1. In2Ga4Se3S3 in Cm, sheet, 1 layer: PBE+D3(BJ) calculated Eg (direct) 2.066 eV
2. MgBi₂TiO₆ (112̄0) in R3̄, 5.6 Å film: DFT (PBEsol) calculated Eg (direct) 3.301 eV
3. magnesium phosphide (Mg₃P₂) in Pn3̄m: DFT (PBE) calculated Eg (direct) 1.213 eV; vs measured: Mg3P2 (Ia-3): band gap = 1.6 eV (approximate value)
4. Al3PAs2 in I-4m2, (100) surface, 7.9 Å film: r2SCAN meta-GGA calculated Eg (direct) 1.978 eV
5. InAl4P5 in R3m, (11-20) surface, 5.9 Å film: DFT (PBEsol) calculated Eg (direct) 0.474 eV
6. rock salt strontium telluride (110), 11.9 Å film: PW91 calculated Eg (direct) 1.455 eV; vs measured: bulk SrTe (Fm-3m): smallest direct gap = 3.6 eV (optical spectroscopy)
7. PbSnO₂ in P4mm, two-dimensional structure, 1 layer: PBE0@PBE calculated Eg (direct) 4.239 eV
8. In3AsSb2 in P3m1, (11-20) surface, 4.5 Å film: DFT (PBEsol) calculated Eg (direct) 1.410 eV
9. ScCdInO4 in R3m, (11-20) surface, 8.5 Å film: DFT (PBEsol) calculated Eg (direct) 1.672 eV
10. KLiZnS2 in I-4m2: PBE0@PBE calculated Eg (direct) 4.466 eV
11. 2H-CuInO2 in P63/mmc: DFT-LDA calculated Eg (direct) 0.737 eV
12. ordered Al₀.₄In₀.₂Ga₀.₄P₀.₆As₀.₄ (010) in Cm, 8.0 Å film: HSE06@PBE calculated Eg (direct) 2.176 eV
13. InGa₂N₃ (100) in Cmc2₁, 14.9 Å film: HSE06@PBE calculated Eg (direct) 2.283 eV
14. Mg₂Zn₄S₃Te₃ (010) in Cm, 6.2 Å film: HSE06@PBE calculated Eg (direct) 3.391 eV
15. In3PAs2 in P3m1, (11-20) surface, 6.5 Å film: AM05 calculated Eg (direct) 0.903 eV; vs measured: bulk In3PAs2 (alloy, F-43m): band gap = 0.7 eV (0 K, transmission edge and photoluminescence)
16. ordered HfSnSe₁.₅S₂.₅ in Cm, two-dimensional structure, 2 layers: HSE03 calculated Eg (direct) 0.439 eV